Simulation summary

In experiments on LiNbO3 (R3c), the volume is 10.62 Å³/atom (300 K, diffraction).
Q: What does PET-OMat-S (machine-learned potential) give for LiNbO3 (C2/m)?
A: The volume is 13 Å³/atom.

Q: What does PBE+U give for V2SnLiF9 (C2/c, No. 15)?
A: The magnetization M is 0.3 Bohr magnetons per atom.

Q: What does PBEsol give for Ta2W3C2N3 (P3m1)?
A: The density of states within about 0.2 eV of the Fermi energy is 0.176 states/eV per atom.

Q: What does HSE06@PBE give for lanthanum yttrium oxide (P-3m1, No. 164)?
A: The calculated bandgap energy is 5.7 eV.

Experimentally, unstrained CdS (greenockite, P63mc) has a band gap of 2.4 eV.
Q: What does HSE06 give for CdS (Fm-3m) (on the lattice of CdSe)?
A: The calculated min. direct gap is 2.108 eV.

Task: estimate the PBEsol result for Ta2TiC3 (P-3m1).
Answer: volume 11 Å³/atom

Q: What does SevenNet-0 (machine-learned potential) give for Sn8AuCu (C222, No. 21)?
A: The arithmetic mean of the Voigt and Reuss shear moduli is 7.50 GPa and the VRH Young's modulus is 21.38 GPa.

Q: What does PW91 give for Co4MgGe (P-6m2)?
A: The calculated bandgap energy is 0.0 eV.